First-principles data

* ordered AlP<sub>0.625</sub>Sb<sub>0.375</sub> [Amm2, #38], P-site S (S<sub>P</sub>) (site 1 of 4), 1 of 20 replaced: TASK calculated largest spacing between adjacent energy levels near the Fermi level 1.331 eV, calculated energy gap between occupied and unoccupied states 0.000 eV
* Mg2CdZnTe4 [Pmm2], neutral Zn-on-Te antisite (next to 2 Cd and 2 Mg), 32-atom cell: HSE06 hybrid DFT calculated largest spacing between adjacent energy levels near the Fermi level 1.402 eV, calculated energy gap between occupied and unoccupied states 1.402 eV
* Sc3InN4 [Cmmm]: DD-PBE0 calculated largest spacing between adjacent energy levels near the Fermi level 1.447 eV, calculated energy gap between occupied and unoccupied states 1.447 eV
* NaH3PNO3 [P63], Sr substituting for Na, 1 in 6: LAK calculated largest spacing between adjacent energy levels near the Fermi level 5.420 eV, calculated energy gap between occupied and unoccupied states 0.000 eV
* ordered In<sub>0.4</sub>Al<sub>0.6</sub>N [I-4m2, #119]: DD-PBE0 calculated largest spacing between adjacent energy levels near the Fermi level 2.832 eV, calculated energy gap between occupied and unoccupied states 2.832 eV
* MgHgZn4Te6 [P3m1], Al substituting for Zn (site 2 of 4), 25% Al: HSE06 hybrid DFT calculated largest spacing between adjacent energy levels near the Fermi level 0.262 eV, calculated energy gap between occupied and unoccupied states 0.000 eV
* La<sub>2</sub>MoO<sub>6</sub> [P2<sub>1</sub>/c, #14]: r2SCAN meta-GGA calculated largest spacing between adjacent energy levels near the Fermi level 2.729 eV, calculated energy gap between occupied and unoccupied states 2.729 eV; vs lab value: La2MoO6 (I-42m): band gap = 3.65 eV (powder, absorption edge from reflection spectrum)
* CdZnSeTe [P1, #1], neutral Te vacancy defect (Vac<sub>Te</sub>) (site 1 of 4), 32-atom host supercell: PBE0+SOC calculated largest spacing between adjacent energy levels near the Fermi level 2.043 eV, calculated energy gap between occupied and unoccupied states 2.043 eV
* Mg<sub>2</sub>Sn<sub>2</sub>PAs<sub>3</sub> [C2, #5], P-site N (N<sub>P</sub>), 1 of 4 replaced: evGW0@r²SCAN calculated largest spacing between adjacent energy levels near the Fermi level 1.041 eV, calculated energy gap between occupied and unoccupied states 1.041 eV
* tetragonal PbO, Pb-site Ge (Ge<sub>Pb</sub>), 1 of 16 replaced: HSE06 hybrid DFT calculated largest spacing between adjacent energy levels near the Fermi level 1.665 eV, calculated energy gap between occupied and unoccupied states 1.665 eV; vs lab value: undoped PbO (litharge (α, tetragonal), P4/nmm): band gap = 1.9 eV
* SrCaNI [P-6m2], S substituting for I (next to 6 Ca), 1 in 8: DFT (PBEsol) calculated largest spacing between adjacent energy levels near the Fermi level 1.995 eV, calculated energy gap between occupied and unoccupied states 0.000 eV
* cubic Fr2NaRhF6 [Fm-3m, No. 225], point defect O_{F}, sublattice concentration 1/18: HSE06 hybrid DFT calculated largest spacing between adjacent energy levels near the Fermi level 1.913 eV, calculated energy gap between occupied and unoccupied states 0.000 eV, net spin magnetisation per cell 1 Bohr magnetons, largest on-site spin moment 0.587 Bohr magnetons
* alpha-V<sub>2</sub>O<sub>5</sub>: MS2 calculated largest spacing between adjacent energy levels near the Fermi level 1.969 eV, calculated energy gap between occupied and unoccupied states 1.969 eV; vs lab value: band gap = 2.34 eV
* In4Al3P5Sb2 [Cm]: DD-RSH-CAM calculated largest spacing between adjacent energy levels near the Fermi level 1.178 eV, calculated energy gap between occupied and unoccupied states 1.178 eV
* Zn3SSe2 [P3m1], Te substituting for S (site 2 of 2), 1 in 8: DFT (PBEsol) calculated largest spacing between adjacent energy levels near the Fermi level 1.329 eV, calculated energy gap between occupied and unoccupied states 1.329 eV
* BiGaO<sub>3</sub> [Cm, #8], neutral Bi vacancy defect (Vac<sub>Bi</sub>), 30-atom host supercell: HSE12 calculated largest spacing between adjacent energy levels near the Fermi level 2.745 eV, calculated energy gap between occupied and unoccupied states 1.335 eV, net spin magnetisation per cell 1 Bohr magnetons, largest on-site spin moment 0.250 Bohr magnetons